Calculated properties

Cd2K2SbSn (space group No. 187); r2SCAN; cell volume per atom: 35 Å3/atom
Pd2CdZn (space group P4/mmm); r2SCAN; cell volume per atom: 16 Å3/atom
MgPt2Y (space group No. 225); r2SCAN; cell volume per atom: 19 Å3/atom
Ir2Ni (space group No. 63), element: Ni; a learned potential, harmonic, on a structure that the potential relaxed and DFT didn't; lowest Γ-point optical phonon frequency from a machine-learned potential (negative if imaginary): 107 cm⁻¹; ω_max(Γ) (MLIP, no LO-TO splitting): 238 cm⁻¹; phonon ω_min over cell-doubling q (ML potential, < 0 if imaginary): 66 cm⁻¹; largest imaginary phonon frequency from a machine-learning potential (given as negative, 0 if none): 0 cm⁻¹; MLIP maximum phonon frequency: 251 cm⁻¹; ⟨ω_ph⟩ (ML potential): 167 cm⁻¹
zinc-blende cadmium selenide; r2SCAN; cell volume per atom: 29 Å3/atom; vs experiment: CdSe (P63mc): volume 28.05 Å³/atom (diffraction)
PdS2V (space group No. 194); r2SCAN; width of the energy window where the principal components of Re ε differ in sign: 0.00 eV; CIELAB chroma C*_ab: 6; lightness L*: 69; CIE a*: 1; CIE b*: -5; smallest principal value of ħω_p: 2.11 eV
Ag5VS4Cl2 (space group Amm2); r²SCAN+rVV10; electron DOS mass: 0.76 m_e; lightest principal electron mass: 0.25 m_e; maximum directional electron effective mass: 2.95 m_e; CB to CB+1 separation ΔE at the CBM k-point: 0.62 eV; m*_DOS,h: 1.38 m_e; minimum eigenvalue of the hole effective-mass tensor: 0.30 m_e
magnesium orthotellurate (Mg3TeO6) (space group No. 146); r2SCAN; density: 4.65 g cm⁻³; signed distance to the hull of all other phases (positive above): 10 meV atom⁻¹; cohesive energy (E_coh): 4.77 eV per atom; vs experiment: Mg3TeO6 (R-3): density 4.45 g/cm³ (single crystal, X-ray density, X-ray diffraction)
columbite calcium metaniobate, temperature: 300; Boltzmann equation in r²SCAN; directionally averaged lattice thermal conductivity κ_L at 300 K from the r2SCAN phonon BTE: 3.82 W/(m K); lowest directional κ_L at 300 K (r2SCAN): 2.84 W/(m K); r2SCAN anisotropy ratio (max/min) of the lattice thermal conductivity κ_L at 300 K: 2.0; mode-averaged phonon linewidth normalized by frequency at 300 K with the r2SCAN meta-GGA: 2.0 %; ratio of coherence conductivity κ_c to total lattice thermal conductivity κ_L at 300 K (BTE with the r2SCAN functional): 15 %
As4CuInSi2 (space group No. 82); r²SCAN+rVV10; average electron effective mass: 0.19 m_e
Ru3Sn7 (space group No. 229); r2SCAN; ΔE_f: -0.2 eV per atom
BeCa3N4Ti (space group No. 52), gap: HSE06, wavelength: 589, thickness: 500; PBEsol with independent particles and HSE06's gap, where absorption reaches 1 per μm; photon energy at α = 1 × 10⁴ cm⁻¹: 3.72 eV
lithium aluminum disulfide (LiAlS2) (space group No. 122); LDA; inverse absorption coefficient α⁻¹ at 30.4 nm from time-dependent density functional theory: 420.9 nm; inverse absorption coefficient α⁻¹ at 58.4 nm from time-dependent density functional theory: 26.7 nm; 30.4 nm reflectivity calculated with time-dependent DFT: 0.15 %; 58.4 nm reflectivity calculated with time-dependent DFT: 5.8 %; optical penetration depth at 30.4 nm divided by that at 58.4 nm: 15.8
AcBiO2Se (space group Cm); r2SCAN; ΔE_f: -2.2 eV per atom
Ge3Y5 (space group No. 193); PBE, from the Fermi surface; ⟨ω_p⟩: 1.63 eV
lead orthovanadate (Pb3V2O8) (space group No. 15); r2SCAN; net spin moment: 0.0 μB/atom